Calculated properties

In the lab, unstrained LiNiO2 (R-3m) shows a band gap of 0.4 eV (powder). DFT (PBEsol) predicts that layered lithium nickel dioxide (R-3m) (under biaxial strain of -1.5% in the (0001) plane) has a calculated band gap of 0.0 eV. DFT (PBE) predicts that Pb2TiSnO6 (P4/mmm) has a calculated band gap of 1.8 eV. DFT (PBEsol) predicts that LaAgOS (P3m1) (remark: doubtful: the gap is so narrow that the bands may be crossed or inverted) has a calculated band gap of 0.1 eV. When unstrained C (phase not stated) is measured, the band gap is 5.48 eV (0 K, indirect). hybrid DFT (HSE06) gives carbon (C) (R-3m) (under biaxial strain of -2% in the (0001) plane) a calculated band gap of 0.0 eV.